Within r²SCAN, rhombohedral OSc$_{4}$Zr (R$\bar{3}$m, rhombohedral) is found to have a shear modulus G of 49 GPa and a Young modulus of 122 GPa. geikielite (MgO$_{3}$Ti) (R$\bar{3}$, rhombohedral) was studied in r²SCAN, where its shear modulus G equals 95 GPa and its Young modulus equals 242 GPa. Ti2Al3C4 (P63/mmc) was studied in r²SCAN, where its shear modulus G equals 156 GPa and its Young modulus equals 374 GPa. Within r²SCAN, tetragonal PdZn$_{4}$ (I4/m, tetragonal) is found to have a shear modulus G of 43 GPa and a Young modulus of 115 GPa. Within r²SCAN, BaNiGe (Pnma) is found to have a shear modulus G of 22 GPa and a Young modulus of 57 GPa. orthorhombic HfPV (Pnma, orthorhombic) was studied in r²SCAN, where its shear modulus G equals 122 GPa and its Young modulus equals 303 GPa. tetragonal Ag$_{8}$In (I4/mmm, tetragonal) was studied in r²SCAN, where its shear modulus G equals 28 GPa and its Young modulus equals 77 GPa. triclinic BaO$_{13}$Ti$_{6}$ (P$\bar{1}$, triclinic) was studied in r²SCAN, where its shear modulus G equals 70 GPa and its Young modulus equals 180 GPa. Within r²SCAN, orthorhombic Ge$_{4}$Li$_{4}$Pr$_{3}$ (Immm, orthorhombic) is found to have a shear modulus G of 47 GPa and a Young modulus of 111 GPa. Co3O4 (Fd-3m) was studied in r²SCAN, where its shear modulus G equals 90 GPa and its Young modulus equals 238 GPa. Measurements on it find a shear modulus of 83.7 GPa (polycrystal, 295 K, resonant ultrasound spectroscopy) and a Young's modulus of 219 GPa (polycrystal, 295 K, resonant ultrasound spectroscopy). Cu2GeTe2Se (Cmc21) was studied in r2SCAN+rVV10, where its shear modulus G equals 26 GPa and its Young modulus equals 68 GPa. orthorhombic P$_{5}$Pr$_{7}$Te (Cmcm, orthorhombic) was studied in r²SCAN, where its shear modulus G equals 37 GPa and its Young modulus equals 93 GPa. orthorhombic AlMoO$_{7}$V (Pnma, orthorhombic) was studied in r²SCAN, where its shear modulus G equals 41 GPa and its Young modulus equals 106 GPa. Within r²SCAN, CuAu-type In$_{0.5}$Ga$_{0.5}$As is found to have a shear modulus G of 36 GPa and a Young modulus of 91 GPa. Within r²SCAN, tetragonal Ge$_{4}$IrNi$_{3}$Y$_{2}$ (P4mm, tetragonal) is found to have a shear modulus G of 46 GPa and a Young modulus of 125 GPa. Within r²SCAN, HfMoGe (Pnma) is found to have a shear modulus G of 101 GPa and a Young modulus of 258 GPa. Within r2SCAN+rVV10, ThIr3Si2 (P6/mmm) is found to have a shear modulus G of 127 GPa and a Young modulus of 324 GPa. Within r2SCAN+rVV10, orthorhombic Al$_{2}$Au$_{6}$Cu (Fmmm, orthorhombic) is found to have a shear modulus G of 24 GPa and a Young modulus of 68 GPa. tetragonal Ga$_{3}$LaRh (I4mm, tetragonal) was studied in r²SCAN, where its shear modulus G equals 33 GPa and its Young modulus equals 88 GPa. Within r2SCAN+rVV10, triclinic Cd$_{16}$Hg$_{7}$IrS$_{8}$Se$_{16}$ (P1, triclinic) is found to have a shear modulus G of 14 GPa and a Young modulus of 39 GPa. tetragonal Fe$_{2}$O$_{7}$Sr$_{3}$ (I4/mmm, tetragonal) was studied in r²SCAN, where its shear modulus G equals 81 GPa and its Young modulus equals 205 GPa. Within r²SCAN, rhombohedral BiGdTe$_{3}$ (R3m, rhombohedral) is found to have a shear modulus G of 15 GPa and a Young modulus of 36 GPa. orthorhombic Al$_{2}$Ba$_{3}$N$_{4}$ (Pnna, orthorhombic) was studied in r2SCAN+rVV10, where its shear modulus G equals 36 GPa and its Young modulus equals 95 GPa. Within r²SCAN, Tl2SiSe3 (P-1) is found to have a shear modulus G of 7 GPa and a Young modulus of 18 GPa. Within r2SCAN+rVV10, hexagonal In$_{2}$KSb$_{2}$ (P6$_{3}$/mmc, hexagonal) is found to have a shear modulus G of 12 GPa and a Young modulus of 32 GPa. Within r2SCAN+rVV10, Cu3ZrSe3 (P-1) is found to have a shear modulus G of 32 GPa and a Young modulus of 83 GPa. hexagonal AuGeLa (P6$_{3}$mc, hexagonal) was studied in r2SCAN+rVV10, where its shear modulus G equals 45 GPa and its Young modulus equals 115 GPa. tetragonal MgTb$_{2}$ (I4/mmm, tetragonal) was studied in r²SCAN, where its shear modulus G equals 22 GPa and its Young modulus equals 55 GPa. Within r²SCAN, orthorhombic FeMo$_{3}$Ta$_{4}$ (Pmmm, orthorhombic) is found to have a shear modulus G of 96 GPa and a Young modulus of 253 GPa. Within r²SCAN, cubic BMn$_{2}$Pt$_{6}$ (Fm$\bar{3}$m, cubic) is found to have a shear modulus G of 58 GPa and a Young modulus of 159 GPa. Within r²SCAN, hexagonal Pd$_{6}$Sb$_{4}$Sr (P$\bar{6}$m2, hexagonal) is found to have a shear modulus G of 29 GPa and a Young modulus of 79 GPa. Within DFT-LDA, orthorhombic Ge$_{5}$Ti$_{6}$ (Ibam, orthorhombic) is found to have a shear modulus G of 98 GPa and a Young modulus of 242 GPa.